Hf$_3$ZrNi$_4$Au$_2$ in Amm2, orthorhombic; DFT (PBEsol); atomic volume: 15.6 Å³ per atom
TiSnPtSe$_6$ in P312, trigonal; vdW-DF2; atomic volume: 27.2 Å³ per atom
Ta$_2$Co in I4/mcm, tetragonal; MACE-MPA-0 (machine-learned potential); atomic volume: 15.6 Å³ per atom; vs experiment: volume = 15.49 Å³/atom (diffraction)
BaSr$_3$Ni$_2$Bi$_2$O$_{12}$ in P$\bar{4}$m2, tetragonal; DFT (r2SCAN); atomic volume: 13.0 Å³ per atom
Li$_2$SiSe$_2$S in Cmc2$_1$, orthorhombic; hybrid DFT (HSE06); atomic volume: 21.7 Å³ per atom
K4CuAgSbBi in Cm; PET-OMAD-S (machine-learned potential); atomic volume: 33.0 Å³ per atom
PtAg$_3$Zn$_4$ in P4/mmm, tetragonal; PET-OMat-S (machine-learned potential) (remark: doubtful: it relaxed to a cell whose proportions differ from the given one's by over 8%); atomic volume: 15.8 Å³ per atom
Co$_2$FeNi$_6$ in P$\bar{1}$, triclinic; DFT (PBEsol); atomic volume: 10.5 Å³ per atom